{"compound": "ordered In0.5Al0.5P", "space_group": "No. 156", "method": "GGA-PBEsol", "lattice constant a [Å]": 3.999, "lattice constant c [Å]": 6.585, "density [g/cm³]": 3.710, "mean distance to the nearest neighbour [Å]": 2.411, "mean distance from In to its 4 nearest neighbours [Å]": 2.511}
{"compound": "FeB-type YNi", "space_group": "Pnma", "method": "r²SCAN", "lattice constant a [Å]": 7.185, "lattice constant b [Å]": 4.073, "lattice constant c [Å]": 5.490, "lab value": "a = 7.12 Å (single crystal, single-crystal rotation and Weissenberg X-ray photographs, on the paper's own axes)"}